Calculated properties

When a substitutional Mn impurity at the Zn site in MgO2Zn [#31] (1 in every 8 substituted) is calculated with PBE, the lattice parameter along the a axis is 3.306 Å, the b-axis lattice constant is 5.688 Å, the lattice parameter c is 5.251 Å, the average distance from the dopant site to its 4 nearest neighbors is 2.053 Å and the relative variation of the volume per atom is 0.529 %.

We ran PBE on AlGaH6 [Imma] and found that its lattice parameter along the a axis is 6.478 Å, its b-axis lattice constant is 6.561 Å and its lattice parameter c is 9.241 Å.

When Al4GeO8 [C2/m] is calculated with r2SCAN, the lattice parameter along the a axis is 11.71 Å, the b-axis lattice constant is 2.913 Å and the lattice parameter c is 9.145 Å.

We ran PBE on SnGe [F-43m] and found that its lattice parameter along the a axis is 6.215 Å.

We ran PBEsol on half-Heusler BiDyPt and found that its lattice parameter along the a axis is 6.664 Å, its calculated density is 12.71 g/cm3, its mean NN distance is 2.886 Å and its minimum atomic pair distance r_min is 2.886 Å. In the lab, it shows a = 6.644 Å (single crystal).

When a substitutional Cd impurity at the Bi site in Bi2ClO4Y [#123] (1 in every 8 substituted) is calculated with PBE, the lattice parameter along the a axis is 3.904 Å, the lattice parameter c is 9.026 Å, the average distance from the dopant site to its 4 nearest neighbors is 2.284 Å and the relative variation of the volume per atom is -0.193 %.

We ran PBEsol on an ultrathin sheet of PbS and found that its lattice parameter along the a axis is 4.170 Å, its mean NN distance is 2.665 Å, its distance between the outermost atomic planes is 2.797 Å and its mean nearest-neighbour (NN) distance of sulfur for a coordination number of 5 is 2.894 Å.

When a substitutional Co impurity at the Ni site in Al3Cu2Ni [#10] (1 in every 4 substituted) is calculated with PBE, the lattice parameter along the a axis is 5.108 Å, the b-axis lattice constant is 4.162 Å, the lattice parameter c is 7.229 Å, the average distance from the dopant site to its 8 nearest neighbors is 2.524 Å and the relative variation of the volume per atom is -0.299 %.

We ran PBEsol on a substitutional Ni impurity at the Ag site (site 1 of 3) in Ag3Cu3Sn2 [#6] (x_Ni = 16.7%) and found that its lattice parameter along the a axis is 4.990 Å, its b-axis lattice constant is 4.462 Å, its lattice parameter c is 5.584 Å, its average distance from the dopant site to its 12 nearest neighbors is 2.778 Å and its relative variation of the volume per atom is -3.250 %.

We ran PBEsol on AgAlCu [#44] and found that its lattice parameter along the a axis is 3.077 Å, its b-axis lattice constant is 3.171 Å and its lattice parameter c is 8.688 Å.

We ran PBEsol on Al4As5In2N [#156] and found that its lattice parameter along the a axis is 3.976 Å and its lattice parameter c is 19.54 Å.

We ran PBE+D3(BJ) on Bi substituting for Te (next to 3 Pd) in PdPtTe2 [R3m] (1 in 14) and found that its lattice parameter along the a axis is 3.989 Å, its lattice parameter c is 19.41 Å, its average distance from the dopant site to its 3 nearest neighbors is 2.699 Å and its relative variation of the volume per atom is 0.374 %.

When a substitutional Ag impurity at the Sr site in As2CSc2Sr2 [#187] (1 in every 8 substituted) is calculated with PBEsol, the lattice parameter along the a axis is 3.956 Å, the lattice parameter c is 12.32 Å, the average distance from the dopant site to its 4 nearest neighbors is 2.816 Å and the relative variation of the volume per atom is -3.787 %.

We ran PBEsol on an ultrathin sheet of S2W and found that its lattice parameter along the a axis is 3.150 Å, its b-axis lattice constant is 5.663 Å, its mean NN distance is 2.408 Å, its distance between the outermost atomic planes is 3.479 Å and its mean nearest-neighbour (NN) distance of sulfur for a coordination number of 3 is 2.432 Å.

When a substitutional Pb impurity at the Ga site in α-GaHO2 (x_Pb = 25%) is calculated with PBEsol, the lattice parameter along the a axis is 10.29 Å, the b-axis lattice constant is 3.093 Å, the lattice parameter c is 4.592 Å, the average distance from the dopant site to its 6 nearest neighbors is 2.313 Å and the relative variation of the volume per atom is 12.18 %.

When fluorite-type NiSi2 is calculated with PBEsol, the lattice parameter along the a axis is 5.390 Å, the calculated density is 4.871 g/cm3, the mean NN distance is 2.334 Å and the minimum atomic pair distance r_min is 2.334 Å. In the lab, NiSi2 (Fm-3m) shows a = 5.395 Å (fluorite) and a density of 4.84 g/cm³ (C1 (CaF2 type)).